We ran PBEsol on the Zr-Pd compound ZrPd3 in I4/mmm and found that its atomic volume is 15.8 Å^3/atom. Experimentally, ZrPd3 (P63/mmc) has a volume of 15.74 Å³/atom (diffraction). We ran rVV10 on yttrium scandium sulfide (YScS3) in C2/m and found that its atomic volume is 23.6 Å^3/atom. When BaLaNO in R3m (+1% biaxial strain in the (10-10) plane) is calculated with AM05, the atomic volume is 19.8 Å^3/atom. We ran TM on niobium titanium nitride (NbTiN) in P31m and found that its atomic volume is 12.8 Å^3/atom. When MgCdGe2As4 in I-4 is calculated with PET-OMat-S (machine-learned potential), the atomic volume is 25.9 Å^3/atom. When the Hf-Zr-Co-Zn compound HfZrCo2Zn in Imm2 (uniaxial strain ε = +1.5% along [010]) is calculated with MACE-MPA-0 (machine-learned potential), the atomic volume is 15.8 Å^3/atom. We ran PET-OMat-S (machine-learned potential) on bismuth gold telluride (BiAuTe2) in R-3m and found that its atomic volume is 40.7 Å^3/atom. We ran GFN1-xTB (tight binding) on indium aluminum phosphide (InAl2P3) in I-4m2 (at a pressure of 6 GPa) and found that its atomic volume is 21.5 Å^3/atom. When B5Bi2As2Sb in R3m (-1% biaxial strain parallel to (0001)) is calculated with r2SCAN, the atomic volume is 17.0 Å^3/atom. We ran PBEsol on the Zn-Ag-Al compound Zn2Ag2Al in I4/mmm and found that its atomic volume is 15.5 Å^3/atom. We ran PBEsol on iron zinc germanide (Fe2Zn2Ge) in P-3m1 and found that its atomic volume is 14.0 Å^3/atom. We ran r2SCAN on zirconium nickel antimonide (ZrNiSb) in P6_3mc and found that its atomic volume is 18.4 Å^3/atom.